First-principles data

Crystal, Space group, System, Method, Result, experiment
PdSe6I2, P-1, (100) surface, r²SCAN+rVV10, specific surface energy 0.19 J/m², -
NaLiS, P4/nmm, -, r2SCAN meta-GGA, net spin moment 0.00 μ_B/atom, -
In2S3, Cc, -, HSE06 hybrid DFT, net spin moment 0.00 μ_B/atom, -
LiPN2, I-42d, -, HSE06 hybrid DFT, HSE06 bulk modulus 148 GPa; HSE06 shear modulus G 109 GPa; Young's modulus calculated with HSE06 262 GPa, -
Y2RuGe2, C2/m, -, r2SCAN meta-GGA, V/N 20.6 Å3/atom, -
Ba3V2O7, I4/mmm, -, DFT (HSE06), energy gap Eg of the HSE06 starting point for one-shot GW 2.18 eV, -
antifluorite Rb2O, Fm-3m, -, the RPA on a second structure type (on r²SCAN's orbitals), RPA relative energy of the rutile structure 73 meV per atom; absolute value of the energy difference ΔE with respect to the rutile-type polymorph in the random-phase approximation 73 meV per atom, -
Zr3Cr2Ga6, Pmmn, -, PBEsol+DMFT at 600 K with a fixed double counting, magnetic-ion share of the DMFT DOS at the gap edge where that share is smaller (0 if gapless or if a wide band sets the gap) 0.00 %, -
Rb2CdGeTe4, I-42m, -, r²SCAN+rVV10, net spin moment 0.00 μ_B/atom, -
CsLi2(OH)3, Cmcm, (010) surface, r2SCAN meta-GGA, specific surface energy 0.12 J/m², -
Tl2HgSnTe4, I-42m, -, r²SCAN+rVV10, compression modulus 27 GPa, -
SrAs2O6, P-31m, -, r²SCANh, net spin moment 0.00 μ_B/atom, -
Li8Mn5O10, P1, -, r²SCAN+U, ρ 3.66 g/cm³; E_hull (compound itself excluded from the hull) 42 meV per atom, -
SiTeS, C2/m, -, r2SCAN meta-GGA, formation energy per atom -0.40 eV per atom, -
MnPd3Zn12, P4/mmm, (001) surface, r2SCAN meta-GGA, specific surface energy 1.35 J/m², -
magnesium hexafluorogermanate, R-3, -, HSE06 hybrid DFT, calculated smallest direct gap 8.85 eV; calculated fundamental gap including spin–orbit effects 8.82 eV, -
pyrochlore Sc2Si2O7, Fd-3m, -, r2SCAN meta-GGA, net spin moment 0.00 μ_B/atom, -
CaSnSe2, P4/mmm, -, r²SCAN+rVV10, compression modulus 55 GPa, -
MnGa2, P-1, -, r2SCAN meta-GGA, V/N 15.1 Å3/atom, -
trigonal tellurium, -, (02-21) surface, r²SCAN+rVV10, specific surface energy 0.29 J/m², -
chalcopyrite magnesium silicon nitride, -, -, HSE06 hybrid DFT, calculated smallest direct gap 4.96 eV, "MgSiN2 (Pna21): smallest direct gap = 6.35 eV (film, optical transmittance)"
zirconium chloride, P2/c, (010) surface, r²SCAN+rVV10, specific surface energy 0.10 J/m², -
WC-type ZrSe, -, -, r²SCAN+rVV10, net spin moment 0.00 μ_B/atom, -
Mg7In5, P4/mmm, (113) surface, r2SCAN meta-GGA, work function Φ 3.80 eV, -